{"compound": "B1 P1 Si2", "space_group": "I-42d", "system": "at 8 GPa", "method": "mBJ", "calculated band gap [eV]": 0.9}
{"compound": "MoCu5", "space_group": "Cmmm", "system": "on the lattice of MoNi5", "method": "HSEsol", "calculated band gap [eV]": 0.0}
{"compound": "Ag1 Al6 Sr1", "space_group": "P4/mmm", "method": "r²SCAN-L", "energy of formation [eV/atom]": -0.2}
{"compound": "S3 Se1 W2", "space_group": "P3m1", "method": "revM11", "calculated band gap [eV]": 5.4}
{"compound": "Al1 Pt1 Ti1", "space_group": "P6_3/mmc", "system": "-1.2% uniaxial strain along [11-20]", "method": "r²SCAN-L", "density of states within about 0.2 eV of the Fermi level [states/eV per atom]": 0.678}
{"compound": "Mg4STe3", "space_group": "Cm", "method": "DFT (r2SCAN)", "remark": "doubtful: two programs disagree under PBEsol", "lattice constant a [Å]": 14.68}
{"compound": "Pt2Si", "space_group": "I4/mmm", "method": "DFT (r2SCAN)", "lattice constant a [Å]": 3.942, "lattice constant c [Å]": 5.964, "density [g/cm³]": 14.99, "mean distance to the nearest neighbour [Å]": 2.472, "shortest distance from Pt to its first shell of neighbours [Å]": 2.472, "longest distance from Pt to its first shell of neighbours [Å]": 2.982, "lab value": "a = 3.933, c = 5.91 Å (tetragonal), density = 15.196 g/cm³ (α, ZrH2 type, at 34 at.% Si, X-ray density)"}
{"compound": "Cl4 Cs1 In2 Tl1", "space_group": "P2/m", "method": "DFT (r2SCAN)", "energy of formation [eV/atom]": -1.3}
{"compound": "ZrVP", "space_group": "P-62m", "method": "AM05", "calculated band gap [eV]": 0.0}
{"compound": "wurtzite BP", "space_group": "P63mc", "system": "+1.5% biaxial strain in the (10-10) plane, other dimensions held", "method": "GFN1-xTB (tight binding)", "calculated smallest direct gap [eV]": 2.504, "lab value": "BP (F-43m): smallest direct gap = 4.25 eV (film, photo- and electroreflectance)"}
{"compound": "NaInW2O8", "space_group": "P-3m1", "method": "DFT-PBEsol", "elastic Debye temperature [K]": 213.5}
{"compound": "C3 Ti2 V1", "space_group": "P-3m1", "method": "DFT-PBEsol", "elastic constant C33 [GPa]": 545.4, "elastic constant C44 [GPa]": 222.2, "Drude plasma energy (mean over directions) [eV]": 4.117, "Drude plasma energy (in the basal plane) [eV]": 4.025, "Drude plasma energy (along c) [eV]": 4.295, "resistivity times mean free path, ρλ (mean over directions) [10⁻¹⁶ Ω m²]": 12.67}
{"compound": "Ga2 In2 Se3 Te1", "space_group": "R3m", "method": "HSE06+D3(BJ)", "mean electron mass [m_e]": 0.12}
{"compound": "C2 Cu1 Ge1 Hf4", "space_group": "P-6m2", "method": "DFT-PBEsol", "bulk modulus [GPa]": 158}
{"compound": "MgZn3Se3Te", "space_group": "Amm2", "system": "+1.5% biaxial strain in the (001) plane", "method": "DFT (r2SCAN)", "energy relative to the unstrained cell [meV/atom]": 2.297, "mean in-plane stress, positive in tension [GPa]": 0.964}
{"compound": "Er1 Fe2 Si2", "space_group": "I4/mmm", "system": "+1% biaxial strain in the (001) plane", "method": "DFT-PBEsol", "remark": "doubtful", "lattice constant c [Å]": 9.388, "strain normal to the (001) plane [%]": -1.828, "lab value": "unstrained Er1 Fe2 Si2 (ThCr2Si2 type, I4/mmm): a = 3.889, c = 9.899 Å"}
{"compound": "MnP-type nickel germanide", "system": "-1% uniaxial strain along [001]", "method": "hybrid DFT (HSE06)", "lowest optical phonon at the zone centre (negative if imaginary) [cm⁻¹]": 108.8}
{"compound": "C4 W1 Zr3", "space_group": "Amm2", "method": "DFT (r2SCAN)", "remark": "without LO-TO splitting", "top optical phonon [cm-1]": 733}
{"compound": "EuGe2-type barium disilicide", "system": "+1.5% biaxial strain in the (10-10) plane", "method": "DFT (LDA)", "calculated band gap [eV]": 0.0, "lab value": "unstrained BaSi2 (Pnma): band gap = 1.24 eV (diffuse reflectance)"}
{"compound": "Pt1 Te3", "space_group": "P4/mmm", "method": "DFT (r2SCAN)", "density [g/cm³]": 9.240, "mean distance to the nearest neighbour [Å]": 2.921, "lattice constant a [Å]": 4.216, "lattice constant c [Å]": 5.842, "mean distance from the Pt site to its 6 nearest neighbours [Å]": 2.961}
{"compound": "Br3 Cs2 K1", "space_group": "P-3m1", "method": "HSE03", "calculated smallest direct gap [eV]": 5.157}
{"compound": "TaMoAs2", "space_group": "Imm2", "method": "DFT-PBEsol", "energy of formation [eV/atom]": -0.4}
{"compound": "Cl2 Hg1 Sb2 Se2", "space_group": "C2/m", "method": "rSCAN", "remark": "doubtful: it includes the strain energy of another functional's geometry", "energy of formation [eV/atom]": -0.5}
{"compound": "Cd3 Mg2 S3 Se2", "space_group": "R3m", "system": "+1.5% biaxial strain in the (0001) plane", "method": "DFT-PBEsol", "lowest optical phonon at the zone centre (negative if imaginary) [cm⁻¹]": 27.72}